First-principles data

## rhombohedral CoIn$_{2}$TiO$_{6}$ in R3, (0001)-plane biaxial strain: +1.5%
OFR2 results
largest single-site spin moment (m$_{max}$): 2.573 μB

## ZrFeRhTl in F-43m
MACE-MPA-0 (machine-learned potential) results
longitudinal sound speed in the polycrystalline material: 4.225 km s⁻¹
v$_{t}$ (polycrystal): 2.041 km s⁻¹
Debye temperature from elastic constants: 265.2 K

## rhombohedral ScGe$_{2}$BiTe$_{5}$ in R3m
HSE03 results
calculated bandgap energy: 0.17 eV

## hexagonal Ti$_{2}$N$_{2}$Se in P6$_{3}$/mmc
r2SCAN results
bulk elastic modulus: 166 GPa

## orthorhombic Au$_{2}$SiSe$_{2}$S in Cmc2$_{1}$
r²SCAN+rVV10 results
m$_{h}$* (harmonic average over directions): 0.834 m0

## rhombohedral V$_{2}$AlC in R-3m
BLYP results
remark: doubtful: it includes the strain energy of another functional's geometry
formation energy per atom: -0.46 eV atom⁻¹
measured: V2AlC (P63/mmc): formation enthalpy -188.3 kJ/mol (298 K, from measured equilibrium temperature)

## Ge$_{2}$Bi$_{2}$Se$_{5}$, isolated sheet, biaxial in-plane strain ε = -0.5%
HSE06 results
electron effective mass m*: 0.13 m0

## trigonal NbW$_{3}$SSe$_{7}$ in P3m1
PBEsol+DMFT results
largest screened d-shell local moment in the paramagnetic phase: 0.212 μB
instantaneous d-shell moment (maximum over sites): 1.708 μB
effective mass enhancement: 1.119